Calculated properties

According to HSE06+D3, monoclinic Si$_2$H$_4$O$_2$SSe in Pc has a shortest Si nearest-neighbour distance of 1.462 Å and a largest Si–ligand distance in the first coordination shell of 1.474 Å.
At the SevenNet-0 (machine-learned potential) level, monoclinic RuAg$_3$Cu$_4$ in P2/m shows a formation enthalpy of 0.3 eV/atom.
At the DFT (PBEsol) level, trigonal ZrNb$_5$C$_4$ in P3m1 shows a formation enthalpy of -0.5 eV/atom.
At the DFT (PBEsol) level, rhombohedral InGa$_3$N$_4$ in R3m (fixed InAl$_3$N$_4$ cell) shows a G$_H$ of 83.48 GPa, a VRH Young's modulus of 222.0 GPa, an elastic stiffness constant C$_{11}$ of 353.1 GPa, an elastic stiffness constant C$_{12}$ of 151.4 GPa and an elastic stiffness constant C$_{13}$ of 131.2 GPa.
According to DFT (PBEsol), trigonal Fe$_5$Si in P$\bar{3}$m1 ((0001)-plane biaxial strain: +0.5%) has an E$_{strained}$ − E$_{unstrained}$ of 0.658 meV atom⁻¹ and an average in-plane normal stress (+ tensile, − compressive) of 2.358 GPa.
According to r2SCAN meta-GGA, Co2NiPtAl4 in Pmm2 has a mean density of states in a window of roughly ±0.2 eV centred on E$_F$ of 0.238 states/eV per atom, a spin polarisation in the vicinity of the Fermi level of 22.79 % and a highest spin magnetic moment among all atomic sites of 1.017 μB.
According to HSE06+D3(BJ), Ti2SnPtS8 in P2/m (on the lattice of Ti2SnPtSe8) has a calculated smallest valence-to-conduction band gap at the same k-point of 1.003 eV.
At the HSE12 level, orthorhombic NbMoCu$_3$Al$_3$ in Pmm2 shows a mean density of states in a window of roughly ±0.2 eV centred on E$_F$ of 0.271 states/eV per atom.
According to DFT (PBEsol), tetragonal CrPt$_6$Al in P4/mmm (fixed CrPt$_6$In cell) has a magnetization M of 0.3 μB/atom.
At the LDA (VWN) level, scheelite-type zirconium silicate shows a calculated smallest valence-to-conduction band gap at the same k-point of 4.269 eV.
According to HSE06 hybrid DFT, monoclinic KInP$_2$S$_7$ in C2 (at a pressure of 2 GPa) has an electron effective mass m* of 1.39 m_0.
At the HSE06 hybrid DFT level, tetragonal Ti$_2$TaAl in P4/mmm (remark: doubtful: it includes the strain energy of another functional's geometry) shows a formation enthalpy of -0.2 eV/atom.
At the HSE06 hybrid DFT level, tetragonal TaAg$_8$ in I4/mmm ((001)-plane biaxial strain: -0.8%) shows a calculated E$_g$ of 0.0 eV.
According to SCAN+rVV10, trigonal Zn$_2$Ga$_2$S$_2$Se$_3$ in P$\bar{3}$m1 has an electron effective mass m* of 0.14 m_0.
At the r²SCAN+rVV10 level, orthorhombic lead(II) oxide (+3.6% equibiaxial strain in (100), other strain components zero) shows a calculated smallest valence-to-conduction band gap at the same k-point of 2.743 eV. In experiments on unstrained PbO (P4/nmm), the smallest direct gap is 2.84 eV (300 K, optical absorption).
According to r²SCAN+rVV10, rhombohedral CdBeSeTe in R3m has a mean atomic volume of 25 Å^3/atom.
At the r2SCAN meta-GGA level, orthorhombic Nb$_3$GaN in Cmcm ((001)-plane biaxial strain: +0.8%) shows a largest Nb–ligand distance in the first coordination shell of 2.222 Å and a perpendicular strain ε$_⊥$ along the (001) normal of -0.573 %.
At the r²SCAN+rVV10 level, CoSi4O10 in P4/ncc shows a highest spin magnetic moment among all atomic sites of 2.090 μB.
At the r²SCAN+D3(BJ) level, ZrSn2S2Se4 in Cm shows a calculated E$_g$ of 0.6 eV.
According to rVV10, cubic TiMnFePt in F$\bar{4}$3m ((001)-plane biaxial strain: +0.75%) has an atomic orbital magnetic moment (most magnetic element) of 0.037 μB, an E$_{strained}$ − E$_{unstrained}$ of 0.637 meV atom⁻¹ and an average in-plane normal stress (+ tensile, − compressive) of 1.035 GPa.
According to LAK, tetragonal Zn$_2$GeSiAs$_4$ in I$\bar{4}$2m (remark: doubtful: it includes the strain energy of another functional's geometry) has a formation enthalpy of -0.2 eV/atom.
According to PBEsol+DMFT, HfCoCu4 in F-43m has a long-time d-shell moment in the paramagnet (maximum over sites) of 0.753 μB, a maximum instantaneous local moment of a d shell of 1.558 μB and an effective mass enhancement of 1.648.
At the DFT (PBEsol) level, monoclinic MnCo$_4$Pt in P2/m (uniaxial strain ∥ [100]: +4.5%) shows a mean density of states in a window of roughly ±0.2 eV centred on E$_F$ of 0.982 states/eV per atom, a spin polarisation in the vicinity of the Fermi level of -42.54 %, a highest spin magnetic moment among all atomic sites of 2.824 μB and a uniaxial stress (tension positive) of 12.62 GPa.
At the sX-LDA level, trigonal vanadium disulfide (VS$_2$) in P$\bar{3}$m1 (fixed SeS$_2$ cell) shows a highest spin magnetic moment among all atomic sites of 1.700 μB.
According to HLE17, a freestanding sheet of GeBiSbTe4 (strained +2.4% along both in-plane axes) (remark: doubtful) has an ionization potential (IP) of 6.6 eV.
According to r2SCAN meta-GGA, orthorhombic FeCo$_3$Ni$_2$ in Amm2 has a mean atomic volume of 11 Å^3/atom.
At the r2SCAN meta-GGA level, FeRu3 in I4/mmm (remark: not the ground state) shows a formation enthalpy of 0.2 eV/atom.
At the DFT (PBEsol) level, Te2SeSO8 in Cm (-0.5% uniaxial strain along [010]) shows a calculated smallest valence-to-conduction band gap at the same k-point of 2.969 eV.
At the r2SCAN meta-GGA level, tetragonal Sr$_2$Pd$_4$As$_3$Pb in P$\bar{4}$m2 ((110)-plane biaxial strain: -0.75%) shows a lattice constant a of 4.464 Å, a cell length c of 10.57 Å, a density ρ of 8.146 g/cm^3, a mean distance to the closest neighbouring atom of 2.709 Å, a shortest Pd nearest-neighbour distance of 2.450 Å and a largest Pd–ligand distance in the first coordination shell of 2.721 Å.
At the PET-OMat-S (machine-learned potential) level, Cu4NiAl5 in P4/mmm shows a mean atomic volume of 13 Å^3/atom.
At the DFT (PBEsol) level, tetragonal FrRb$_2$VTe$_4$ in I$\bar{4}$2m (fixed FrRb$_2$TaTe$_4$ cell) shows a reciprocal of the direction-averaged inverse hole effective mass of 0.751 m_0.
At the PET-OMat-S (machine-learned potential) level, Mo2W7 in P-3m1 (remark: without LO-TO splitting) shows a highest-frequency Γ mode without LO–TO splitting of 223 1/cm.